DFT results

When unstrained AgCl (Fm-3m) is measured, the smallest direct gap is 5.15 eV (single crystal, direct transition at zone centre). With GW (G0W0 from PBE), we obtain for B3 silver chloride (+3% uniaxial strain along [110], other dimensions held) a theoretical smallest direct gap of 2.871 eV.
Experiment gives unstrained Cs2O (R-3m) a smallest direct gap of 2.2 eV (powder, 4.2 K, optical absorption). Calculations on caesium oxide in R-3m (+4.5% shear strain between [0001] and [1-100]) with revPBE+D3(BJ) yield a theoretical smallest direct gap of 1.525 eV.